Simulation summary

rocksalt lead(II) selenide / GFN1-xTB (tight binding) / shear modulus (Hill average): 47.39 GPa / Young's modulus (Hill average): 122.3 GPa / elastic constant C11: 284.4 GPa / elastic constant C12: 3.37 GPa / elastic constant C44: 18.07 GPa / Poisson's ratio (Hill average): 0.290 [expt.: shear modulus 25.3 GPa (300 K, ultrasonic pulse-echo), Young's modulus 66.9 GPa (clausthalite), C11 123.7 GPa (300 K), C12 19.8 GPa (rock salt, 195.8 K), C44 16.42 GPa (rock salt, 195.8 K), Poisson's ratio 0.29 (rock salt, ultrasonic sound velocity)]